Simulation summary

β-triniobium octabromide | BEEF-vdW | E_f: -0.92 eV per atom
strontium hexaboride (Pm-3m) | r2SCAN+D3 | E_f: -0.54 eV per atom [measured: formation enthalpy = -0.312 eV/atom (298 K)]
chalcopyrite CuInSe2 (I-42d) | BLYP | E_f: -0.49 eV per atom [measured: formation enthalpy = -0.52 eV/atom]
NASICON-type RbTi2(PO4)3 | vdW-DF3-opt2 | E_f: -2.71 eV per atom
CsCl-type HoRh | LAK | E_f: -0.94 eV per atom [measured: formation enthalpy = -174 kJ/mol (298 K, high temperature calorimetry)]
lithium thiogermanate (Pnma) | r2SCANh | E_f: -1.23 eV per atom
CdIn2S4 (Fd-3m) | DFT (r2SCAN) | E_f: -0.82 eV per atom
KSb (P21/c) | DFT (r2SCAN) | E_f: -0.58 eV per atom [measured: formation enthalpy = -83 kJ/mol (298 K, thermochemical tables)]